Computed values

We ran LDA on a neutral W-on-Ni antisite in NiWO4 (P2/c) (24-atom cell, from the pure elements) (remark: not the ground state; doubtful: it includes the strain energy of another functional's geometry) and found that its E_f is -1.45 eV.
We ran TPSS on Au3AgCu2Sn2 (Pm, monoclinic) and found that its V/N is 17.4 Å3/atom.
We ran r2SCAN on antifluorite Rh2P and found that its average DOS within approximately ±0.2 eV of the Fermi level is 0.298 states/eV per atom and its Fermi velocity averaged over the Fermi surface is 9.088 10⁵ m/s.
When the (11-20) surface of Pb2SSe (R-3m) (4.3 Å film) is calculated with PBE, the surface formation energy is 0.18 J m⁻².
We ran HSE06@PBE on a 2D sheet of α-GeSe (Pnma, orthorhombic) (4-layer) and found that its E_vac − E_CBM is 3.51 eV. Experimentally, GeSe (Pnma) has an electron affinity of 4.27 eV (ionisation energy less the band gap).
We ran r2SCAN on CaMg2S3O12 (P63/m, hexagonal) and found that its length of lattice vector a is 8.301 Å, its c is 7.368 Å, its crystal density is 2.846 g/cm^3, its average nearest-neighbor distance is 1.581 Å and its mean nearest-neighbour (NN) distance of calcium for a coordination number of 6 is 2.402 Å.
We ran HSE06 on a neutral selenium antisite on the tin site (SeSn) in TiSnS3Se (P3m1, trigonal) (calculated in a cell of 24 atoms) and found that its calculated widest gap in the density of states around EF is 0.987 eV and its calculated energy separation between the highest filled and lowest empty states is 0.987 eV.
We ran optB86b-vdW on the (100) surface of NaAlGe (P4/nmm) (12.4 Å film) and found that its average DOS within approximately ±0.2 eV of the Fermi level is 0.095 states/eV per atom.
We ran PET-MAD-S 1.6+D3(BJ) (machine-learned potential) on WSSe (Cm, monoclinic) and found that its formation enthalpy is -0.82 eV/atom.
When the (11-20) ordered Ta0.5Nb0.5C surface (P-6m2, hexagonal) (5.5 Å thin film) is calculated with LDA, the average nearest-neighbor distance is 2.059 Å, the film thickness measured between the outermost atomic centers is 4.076 Å and the minimum atomic pair distance r_min is 2.015 Å.
When the (11-20) ordered Mg0.5Zn0.5O surface (P3m1, trigonal) (9.8 Å thin film) is calculated with LDA, the E_vac − E_CBM is 4.05 eV.
When a neutral aluminum antisite on the scandium site (AlSc) (site 1 of 2) in ordered Sc0.8Al0.2N (R-3m, rhombohedral) (40-atom cell, chemical potentials of the pure elements) is calculated with PET-OMat-S (machine-learned potential), the E_f is 1.99 eV.
We ran PBEsol on Na2ThF6 (P-62m, hexagonal) and found that its calculated energy gap is 6.67 eV.
We ran LDA on the (11-20) ordered In0.5Al0.5P0.5As0.5 surface (R3m, rhombohedral) (6.1 Å thin film) and found that its average nearest-neighbor distance is 2.412 Å, its film thickness measured between the outermost atomic centers is 4.774 Å and its minimum atomic pair distance r_min is 2.330 Å.
We ran optB88-vdW on a 2D sheet of Hf2ZrS2Se4 (Cm, monoclinic) (1 monolayer) and found that its valence band maximum below the vacuum level is 6.11 eV.
When the (11-20) PbMgSeTe surface (R3m, rhombohedral) (6.4 Å thin film) is calculated with PBE, the surface formation energy is 0.43 J m⁻².
We ran PBE on Mn2NiAuSb2 (R3m, rhombohedral) and found that its total magnetic moment per atom is 1.49 μB per atom.
When In substituting for Mg (site 2 of 2) in Mg6AlSn (P-6m2) (1 in 18) is calculated with r2SCAN, the average DOS within approximately ±0.4 eV of the Fermi level is 0.381 states/eV per atom.
When the (100) surface of matlockite-type BaFCl (P4/nmm) (11.1 Å film) is calculated with rev-vdW-DF2, the E_vac − E_CBM is 1.57 eV.
When InAlO3 (P63/mmc, hexagonal) is calculated with PBEsol, the calculated widest gap in the density of states around EF is 2.265 eV and the calculated energy separation between the highest filled and lowest empty states is 2.265 eV.
We ran PBEsol on ordered Cd0.2Hg0.8S (Imm2, orthorhombic) and found that its calculated energy separation between the highest filled and lowest empty states is 0.000 eV.
When the (11-20) BAlAsSb surface (R3m, rhombohedral) (7.8 Å thin film) is calculated with PBEsol (remark: doubtful: it includes the strain energy of another functional's geometry), the surface formation energy is 0.82 J m⁻².
We ran rVV10 on PbSnO2 (I-4m2, tetragonal) and found that its V/N is 19.7 Å3/atom.
When the (010) RuCoCuAl3 surface (Amm2, orthorhombic) (6.2 Å thin film) is calculated with PBE (remark: doubtful), the max. atomic spin moment ms is 0.265 μB.
We ran HSE06@PBE on a (11-20) slab of CaPbTe2 (film thickness ~9 Å, {110}-oriented with respect to the parent cubic axes, S in place of the outermost Te) and found that its calculated energy gap is 2.09 eV.
We ran MACE-MPA-0 (machine-learned potential) on ordered Hf0.25Zr0.75O2 (I-42m, tetragonal) and found that its V/N is 11.7 Å3/atom.
When the (100) surface of Ni2CuSn (Ama2) (6.4 Å film) is calculated with PBE, the work function is 4.43 eV.
We ran PBE+D3(BJ) on Mn substituting for Bi (site 3 of 3) in Bi3SbSe2Te4 (Cm) (1 in 9) and found that its max. atomic spin moment ms is 3.797 μB.
When a (0001) slab of SiO2 (approximately 7 Å thick, with S on the outermost O sites) is calculated with PBEsol, the E_vac − E_CBM is 4.28 eV.
When a 2D sheet of NbOI2 (C2, monoclinic) (1 monolayer) is calculated with r2SCAN+rVV10, the formation enthalpy is -1.61 eV/atom.
When ordered W0.375Mo0.625 (Pmmm, orthorhombic) is calculated with r2SCAN, the average DOS within approximately ±0.4 eV of the Fermi level is 0.524 states/eV per atom.
When neutral boron in an interstitial position (B_i) in W2MoN3 (P-6m2, hexagonal) (24-atom supercell at +2% (0001) epitaxial strain) is calculated with PBEsol, the maximum change in position of a host atom is 1.648 Å.